Computed values

Mn2NiGe2 (P-6m2) was studied in DFT-r2SCAN, where its highest magnetic moment on any atom equals 3.63 μ_B, its net magnetization equals 0.00 T, its modulus of the electron spin polarization P(EF) equals 0.0 % and its energy by which FM order is favored over the best competing order equals -41 meV per magnetic atom.
hexagonal Fe3Sn was studied in DFT-r2SCAN, where its highest magnetic moment on any atom equals 2.78 μ_B, its net magnetization equals 1.64 T, its modulus of the electron spin polarization P(EF) equals 33 % and its energy by which FM order is favored over the best competing order equals 49 meV per magnetic atom. Measurements on it find an ordered moment of 2.27 μB (single crystal, for Fe, 2 K, SQUID saturation magnetisation per Fe) and a saturation magnetisation of 1.48 T (300 K).
U2SiAs (C2/m) was studied in DFT-r2SCAN, where its highest magnetic moment on any atom equals 2.44 μ_B, its net magnetization equals 0.00 T, its modulus of the electron spin polarization P(EF) equals 0.0 % and its energy by which FM order is favored over the best competing order equals -28.5 meV per magnetic atom.
Within r2SCAN+U, CaFeO3 (calcium ferrate(IV)) (Pnma) is found to have a highest magnetic moment on any atom of 3.65 μ_B, a net magnetization of 0.87 T, a modulus of the electron spin polarization P(EF) of 100 % and an energy by which FM order is favored over the best competing order of 15 meV per magnetic atom. Experiment gives CaFeO3 (Pnma) an ordered moment of 3.5 μB (for Fe, the larger of two Fe moments, in a spiral model, at 15 K, by neutron diffraction, on a powder).
Within DFT-r2SCAN, HfV2Ru5Ge2 (R-3m) is found to have a highest magnetic moment on any atom of 0.90 μ_B, a net magnetization of 0.00 T, a modulus of the electron spin polarization P(EF) of 0.0 % and an energy by which FM order is favored over the best competing order of -24 meV per magnetic atom.
KCuMn2O6 (P-31m) was studied in r2SCAN+U (remark: the magnetic order is undecided), where its highest magnetic moment on any atom equals 2.68 μ_B, its net magnetization equals 0.34 T and its energy by which FM order is favored over the best competing order equals -73 meV per magnetic atom.
HfCr2Ga4 (I4/mmm) was studied in DFT-r2SCAN, where its highest magnetic moment on any atom equals 2.97 μ_B, its net magnetization equals 0.00 T, its modulus of the electron spin polarization P(EF) equals 0.0 % and its energy by which FM order is favored over the best competing order equals -207 meV per magnetic atom.
FeAl2 (Fm-3m) was studied in DFT-r2SCAN, where its highest magnetic moment on any atom equals 2.10 μ_B, its net magnetization equals 0.00 T, its modulus of the electron spin polarization P(EF) equals 0.0 % and its energy by which FM order is favored over the best competing order equals -26.5 meV per magnetic atom.
LaIn2 (Imma) was studied in DFT-r2SCAN, where its highest magnetic moment on any atom equals 0.16 μ_B, its net magnetization equals 0.05 T, its modulus of the electron spin polarization P(EF) equals 4 % and its energy by which FM order is favored over the best competing order equals 17 meV per magnetic atom.
Within DFT-r2SCAN, Ni2RhPt2 (P4/m) is found to have a highest magnetic moment on any atom of 1.00 μ_B, a net magnetization of 0.62 T, a modulus of the electron spin polarization P(EF) of 49 % and an energy by which FM order is favored over the best competing order of 34 meV per magnetic atom.
EuIr2Sb2 (P4/nmm) was studied in DFT-r2SCAN, where its highest magnetic moment on any atom equals 6.81 μ_B, its net magnetization equals 0.00 T, its modulus of the electron spin polarization P(EF) equals 0.0 % and its energy by which FM order is favored over the best competing order equals -6 meV per magnetic atom.
Within DFT-r2SCAN, YCo2Al2C (P4/mmm) (remark: the magnetic order is undecided) is found to have a highest magnetic moment on any atom of 0.86 μ_B, a net magnetization of 0.25 T, a modulus of the electron spin polarization P(EF) of 27 % and an energy by which FM order is favored over the best competing order of 2 meV per magnetic atom.
Within DFT-r2SCAN, MnCu4In (P63mc) is found to have a highest magnetic moment on any atom of 4.20 μ_B, a net magnetization of 0.60 T, a modulus of the electron spin polarization P(EF) of 34 % and an energy by which FM order is favored over the best competing order of 50 meV per magnetic atom. In the lab, it shows an ordered moment of 4.5 μB (for Mn, at 22 K, by neutron diffraction).
Within DFT-r2SCAN, LaCo2GeSi (I4mm) is found to have a highest magnetic moment on any atom of 0.92 μ_B, a net magnetization of 0.00 T, a modulus of the electron spin polarization P(EF) of 0.0 % and an energy by which FM order is favored over the best competing order of -16 meV per magnetic atom.
Within DFT-r2SCAN, Co2GaAl (Fm-3m) is found to have a highest magnetic moment on any atom of 0.69 μ_B, a net magnetization of 0.00 T, a modulus of the electron spin polarization P(EF) of 0.0 % and an energy by which FM order is favored over the best competing order of -32 meV per magnetic atom.
Y2Co2I (Cmmm) was studied in DFT-r2SCAN, where its highest magnetic moment on any atom equals 1.59 μ_B, its net magnetization equals 0.00 T, its modulus of the electron spin polarization P(EF) equals 0.0 % and its energy by which FM order is favored over the best competing order equals -44 meV per magnetic atom.